With PBEsol, we obtain for Sc5GaN6 (No. 12) (remark: without LO-TO splitting) a highest zone-center phonon of 651 cm-1. Calculations on ordered Sn0.5Ge0.25Si0.25 (No. 25) (biaxially strained by -2% in the (001) plane) with LDA (remark: without LO-TO splitting) yield a highest zone-center phonon of 354 cm-1. With PBE+D3(BJ), we obtain for cinnabar-type HgSe (P3221) (+1.5% biaxial strain in the (0001) plane) (remark: without LO-TO splitting) a highest zone-center phonon of 211 cm-1. Measurements on unstrained HgSe (F-43m) find a highest zone-centre phonon of 133 cm⁻¹ (90 K, Raman scattering). With r2SCAN, we obtain for LiSbSe2 (Cm) (remark: without LO-TO splitting) a highest zone-center phonon of 233 cm-1. With LDA, we obtain for an atomically thin sheet of HgBr2 (remark: without LO-TO splitting) a highest zone-center phonon of 175 cm-1. With PBE, we obtain for Mg3SSeTe (No. 156) (remark: without LO-TO splitting) a highest zone-center phonon of 343 cm-1. With MACE-MPA-0 (machine-learned potential), we obtain for RuPt2NiSi4 (Pm) (remark: without LO-TO splitting) a highest zone-center phonon of 391 cm-1. Calculations on In (No. 194) with PET-OMat-S (machine-learned potential) (remark: without LO-TO splitting) yield a highest zone-center phonon of 100 cm-1.